According to r2SCAN meta-GGA, VCuCd2 (space group P4/mmm) (on the lattice of VCuGa2) (remark: doubtful: a control may not isolate what it is meant to, or may not be quite as described) has a VRH shear modulus G of 81.41 GPa, a Young's modulus (Voigt–Reuss–Hill average) of 223.0 GPa, an elastic stiffness coefficient c11 of 341.1 GPa, an elastic stiffness coefficient c12 of 251.1 GPa, an elastic stiffness coefficient c13 of 265.4 GPa and an elastic stiffness coefficient c33 of 314.6 GPa.
At the r2SCAN meta-GGA level, cotunnite HfO2 (space group Pnma) shows a strong optical absorption onset E_onset at 10 μm⁻¹ of 5.696 eV, a R at 589 nm of 15.80 %, a refractive index n (λ = 589 nm) of 2.319, an extinction coefficient κ (λ = 589 nm) of 0.000, a refractive index n (λ = 193 nm) of 3.265 and an extinction coefficient κ (λ = 193 nm) of 0.540. Experiment gives HfO2 (phase not stated) a refractive index of 1.95 (infrared).
At the DFT-LDA level, MnPtCoGe (space group F-43m) shows a cell volume per atom of 12.8 Å3/atom.
According to DFT (PBEsol), rutile TaO2 (space group P42/mnm) has a cell volume per atom of 11.7 Å3/atom. In experiments on TaO2 (I41/a), the volume is 11.31 Å³/atom (diffraction).
According to r2SCAN meta-GGA, CsMnBr3 (space group P63/mmc) (-1% biaxial strain in the (0001) plane) (remark: not the ground state; doubtful) has a mh* (harmonic average over directions) of 1.171 m_0.
At the SOGGA11 level, SnGe14Si (space group R3m) (remark: doubtful: it includes the strain energy of another functional's geometry) shows a formation energy per atom of 0.03 eV per atom.
At the MACE-MPA-0 (machine-learned potential) level, NaLaTi2O6 (space group P4/mmm) (+0.8% axial strain in the [110] direction) shows a cell volume per atom of 12.0 Å3/atom.
According to optB86b-vdW, MgPb3Hg2Te6 (space group C2) has a calculated electronic band gap of 0.58 eV.
According to PBEsol+DMFT, ScHf2Fe9 (space group R-3m) (biaxially strained by +1.5% in the (0001) plane) has a calculated electronic band gap of 0.00 eV.
At the r2SCAN meta-GGA level, RuPt3 (space group P4/nmm) (P = 2.5 GPa) shows a relative volume variation of -0.857 %.
According to PET-OMat-S+D3(BJ) (machine-learned potential), C5H8F4N2O (space group C2/c) (P = 2 GPa) (remark: without LO-TO splitting) has a highest phonon wavenumber at q = 0 (without LO–TO splitting) of 3079 cm-1.
At the HSE06 hybrid DFT level, La2Lu2In2O (space group I4/mmm) shows a bulk modulus K of 63 GPa.